DFT results

hexagonal AgAuRb2Te2 (P-6m2) by DFT-PBEsol -> G_VRH 15.09 GPa, Young's modulus E in the Hill approximation 38.66 GPa, c11 77.32 GPa, c12 42.29 GPa, c13 10.75 GPa, c33 29.17 GPa
KLuPo2 (P63/mmc) by vdW-DF-C09 -> volume 35.7 Å3/atom
Zr2PtPd (Cmmm) by DFT-HSE06 -> N(E) within ~0.2 eV of E_F 0.830 states/eV per atom, avg. Fermi velocity v_F 4.958 10⁵ m/s
tetragonal AgAu2MnS4 (I-42m) by WC -> net magnetization 0.25 μB per atom
trigonal Al2BaSiSn (P3m1) by DFT-r2SCAN -> formation energy -0.32 eV/atom
elpasolite Cs2CuF6K, (111)-plane biaxial strain: -2.4%, cell clamped out of plane by DFT-PBEsol -> net magnetization 0.20 μB per atom
trigonal S2Se6Te2Ti5 (P3m1) by r2SCAN+rVV10 -> N(E) within ~0.4 eV of E_F 0.371 states/eV per atom, G_VRH 23.48 GPa, Young's modulus E in the Hill approximation 57.76 GPa, c11 113.9 GPa, c12 27.25 GPa, c13 11.93 GPa
SrIrRhB2 (I-4m2) by DFT-HSE06 -> N(E) within ~0.2 eV of E_F 0.052 states/eV per atom
tetragonal Mo2Nb2RhTa (I4mm), at 16 gigapascals by r2SCAN+SOC -> theoretical E_g 0.00 eV
rhombohedral Al5Bi2P3 (R3m) by DFT-PBEsol -> formation energy -0.19 eV/atom
rhombohedral NbTa2W4 (R-3m) by DFT-r2SCAN -> room-temperature resistivity 7.1 μΩ·cm
monoclinic Cu2LiS2Se2V (P2) by DFT (LDA) -> transverse wave speed c_T in a polycrystalline solid 1.777 km s⁻¹, Debye temperature Θ_D from the average sound velocity 215.9 K
tetragonal CO2 (P42/mnm), at 2 gigapascals by DFT (LDA) -> volume 11.2 Å3/atom; vs measured: CO2 (Pa-3) at ambient pressure: volume = 14.82 Å³/atom (150 K, diffraction)
tetragonal AlPS4 (I-4), -3% biaxial strain parallel to (001) by M11 -> theoretical E_g (direct) 8.496 eV
tetragonal AsGaS4 (I-4), at 1.5 gigapascals by DFT-r2SCAN -> volumetric change -6.104 %
monoclinic S2SnSr (Pm), cell parameters taken from SrGeS2 by ωB97X -> theoretical E_g (direct) 4.948 eV